First-principles data

CuMnZrS4 (Imma)
functional: HSE06
calculated energy gap: 0.00 eV

monoclinic MnSe5Ta (P21/m), -0.75% uniaxial strain along [010]
functional: HSE12s
remark: not the ground state
largest on-site spin moment: 4.237 Bohr magnetons

hexagonal MoS2 (P-6m2), +3% biaxial strain in the (0001) plane, other dimensions held
functional: rev-vdW-DF2
calculated energy gap: 0.58 eV

rhombohedral Hf2OsV3 (R-3m)
functional: PBEsol+DMFT
calculated energy gap: 0.00 eV

monoclinic AsCaHg (C2/m)
functional: HSE06
density: 6.758 g/cm³
average distance from each atom to its closest neighbor: 2.811 angstrom
lattice constant a: 10.31 angstrom
lattice constant b: 4.355 angstrom
lattice parameter c: 7.027 angstrom
conventional unit-cell parameter β: 100.4 deg

tetragonal HfO4Rb4 (I-42m)
functional: rSCAN
calculated direct band gap: 2.654 eV

argutite (GeO2), +0.5% uniaxial strain along [100]
functional: PET-OMat-S (machine-learned potential)
energy relative to the unstrained structure: 0.081 meV/atom
longitudinal stress in uniaxial tension (+) or compression (−): 0.675 GPa

tetragonal Ni3PtV2 (P4/mmm)
functional: PET-OMat-S (machine-learned potential)
second-order elastic constant C44: 108.5 GPa
Poisson's ratio ν_H in the Hill approximation: 0.328
aggregate compressional wave velocity V_P: 5.376 km/s
shear sound speed (polycrystalline): 2.722 km/s
Debye characteristic temperature from elastic data: 392.4 K

triclinic Nb3S5 (P1)
functional: PET-MAD-S 1.6+D3(BJ) (machine-learned potential)
average volume per atom: 18.1 Å³ per atom

tetragonal CuMnZr2 (I4/mmm)
functional: r²SCAN
calculated energy gap: 0.00 eV

tetragonal S2Se2SnZr (P-4)
functional: LDA
calculated energy gap: 0.94 eV

hexagonal Fe3Ge, +2.4% uniaxial strain along [0001]
functional: PBEsol
N(E) within ~0.2 eV of E_F: 0.701 states/eV per atom
spin polarization around the Fermi energy: -26.19 %
largest on-site spin moment: 2.103 Bohr magnetons
energy relative to the unstrained structure: 5.855 meV/atom
longitudinal stress in uniaxial tension (+) or compression (−): 6.800 GPa
experiment: unstrained Fe3Ge (hexagonal kagome, Mn3Sn type, P63/mmc): ordered moment 2 μB (for Fe)

SrO3 (P-421m)
functional: B1WC
calculated energy gap: 4.30 eV

orthorhombic CW3 (Pnma)
functional: HSE06
average volume per atom: 12.9 Å³ per atom

orthorhombic Cu2SnTe3 (Imm2), at 2 GPa
functional: HSE12s
remark: doubtful
calculated energy gap: 0.35 eV

orthorhombic CdO3Zr (Pnma), on the lattice of CaZrO3
functional: MACE-MPA-0 (machine-learned potential)
B_0: 151 GPa